First-principles data

Experimentally, Hf2Pd (I4/mmm) has a volume of 19.48 Å³/atom (diffraction). We ran PBEsol on intermetallic Hf2Pd (No. 139) (remark: doubtful: the cell isn't fully relaxed) and found that its volume is 18.9 Å³ per atom.
We ran PBEsol on MnFeBi (P-62m) and found that its D(E) averaged from about 0.2 eV below to about 0.2 eV above EF is 0.635 states/eV per atom, its spin polarisation in the vicinity of the Fermi level is 3.25 % and its max. atomic spin moment ms is 3.263 μB.
When the bismuth gallium thallium oxide Bi2GaTlO6 (No. 187) is calculated with PBEsol, the ΔHf is -1.23 eV/atom.
When InGaAlN3 (Cm) (+1% uniaxial strain along [100]) is calculated with PBE, the cell length a is 12.23 angstrom, the b-axis length is 3.288 angstrom, the unit-cell edge length c is 7.890 angstrom, the mass density is 5.498 g/cm³, the average nearest-neighbor distance ⟨dNN⟩ is 1.973 angstrom and the d_min(Ga–first shell) is 1.967 angstrom.
When ordered GaTe0.5Se0.5 (No. 156) is calculated with LDA, the ΔHf is -0.39 eV/atom.
When the yttrium manganese selenide Y2MnSe4 (No. 227) is calculated with PBE, the max. atomic spin moment ms is 4.290 μB.
We ran r²SCAN on ScAlN2 (P4/mmm) (+1.6% biaxial strain in the (110) plane, other dimensions held) and found that its wavenumber of the lowest-lying optical phonon at the Brillouin zone centre (negative if imaginary) is -75.79 1/cm.
We ran PBE on the indium aluminum nitride InAl5N6 (No. 8) and found that its mass density is 4.038 g/cm³, its average nearest-neighbor distance ⟨dNN⟩ is 1.917 angstrom, its cell length a is 16.70 angstrom, its b-axis length is 3.188 angstrom, its unit-cell edge length c is 5.156 angstrom and its lattice angle β of the conventional cell is 90.24 degrees.
When intermetallic NiWMo2 (No. 35) (-0.8% uniaxial deformation along [100]) is calculated with PBEsol, the D(E) averaged from about 0.2 eV below to about 0.2 eV above EF is 0.770 states/eV per atom, the mean magnitude of the group velocity on the Fermi surface is 4.693 10⁵ m/s, the total energy per atom referenced to zero strain is 0.574 meV atom⁻¹ and the σ_uniaxial (tensile > 0) is -1.636 GPa.
We ran vdW-DF-cx on ZnGeN2 (No. 46) (pressure: 10 GPa) and found that its D(E) averaged from about 0.2 eV below to about 0.2 eV above EF is 0.105 states/eV per atom.
We ran PBEsol on the gallium aluminum phosphide GaAl5P6 (No. 8) (+2% biaxial strain parallel to (100)) and found that its volume is 20.8 Å³ per atom.
When ordered In0.4Ga0.6Sb (No. 160) is calculated with PBE, the ΔHf is -0.13 eV/atom.
When intermetallic MoCo2 (No. 194) is calculated with EAM (force field) (remark: without LO-TO splitting), the top zone-centre optical mode is 403 1/cm.
Measurements on AlN (P63mc) at ambient pressure find an electronic permittivity of 4.6 and a refractive index of 2.2. We ran LDA on wurtzite AlN (P63mc) (at 6 GPa) and found that its mean high-frequency relative permittivity is 4.492, its mean long-wavelength refractive index is 2.119 and its Δn (ne − no) is 0.052.
We ran PBEsol on ordered Sc0.75In0.25N (No. 166) (+1.2% uniaxial deformation along [1-100]) and found that its reciprocal of the direction-averaged inverse hole effective mass is 0.394 m0.
As measured, PbSe (Fm-3m) has a volume of 28.67 Å³/atom (298 K, diffraction). We ran rev-vdW-DF2 on rock-salt PbSe (No. 225) and found that its volume is 29.4 Å³ per atom.
When Mg3MnO4 (C2/m) is calculated with PBEsol, the net spin moment is 0.00 μ_B/atom.
Experiment gives Ba (Im-3m) a bulk modulus of 10 GPa. When fcc Ba is calculated with PBEsol, the compression modulus is 9 GPa.
We ran LDA on Al4P2AsSb (Pmm2) and found that its volume is 22.5 Å³ per atom.
We ran PET-MAD-S 1.6 (machine-learned potential) on LiTaO3 (Cmcm) and found that its energy relative to the R3c phase is 197.1 meV atom⁻¹.
When YYbAl2O6 (P-3m1) is calculated with HSE06 (remark: 4f levels left out), the computed VBM–CBM gap is 5.42 eV.
We ran MACE-MPA-0 (machine-learned potential) on LiBi (P4/mmm) (+2.4% uniaxial strain along [100]) (remark: without LO-TO splitting) and found that its top zone-centre optical mode is 237 1/cm.
When Pb3Si3WO12 (No. 146) is calculated with PBEsol, the volume is 16.4 Å³ per atom.
When KSrNiO3 (Cmce) is calculated with r²SCAN, the net spin moment is 0.00 μ_B/atom.